Computed values

DFT-r2SCAN run on CaAgCl3 in P-31m, trigonal finished: electron effective mass = 0.62 electron masses
DFT-HSE06 run on CaLaIrIn in Amm2, orthorhombic finished: formation energy = -0.55 eV per atom
DFT-PBEsol run on Ba2CdSe2F2 in P-4m2, tetragonal finished: elastic constant C13 = 38.26 GPa, elastic constant C33 = 60.92 GPa, elastic constant C44 = 31.31 GPa, Poisson's ratio (Hill average) = 0.286, longitudinal speed of sound in a polycrystal = 3.806 km/s, transverse speed of sound in a polycrystal = 2.084 km/s
DFT-r2SCAN run on γ-Si3N4 in Fd-3m, cubic, +2.4% uniaxial strain along [001] (remark: without LO-TO splitting) finished: highest zone-center phonon = 966 cm⁻¹; vs measured: unstrained Si3N4 (P63/m): highest zone-centre phonon = 1047 cm⁻¹ (Raman)